First-principles data

crystal, space group, system, lab value, method, remark, result
ZrO2, P42/nmc, -2% biaxial strain in the (100) plane, "unstrained ZrO2 (tetragonal, P42/nmc): highest zone-centre phonon 648 cm⁻¹ (powder, Raman spectroscopy)", r²SCAN, without LO-TO splitting, top optical phonon 678 cm-1
Tl₂PdF₃Br, Amm2, -, -, GGA-PBEsol, -, energy of formation -1.30 eV/atom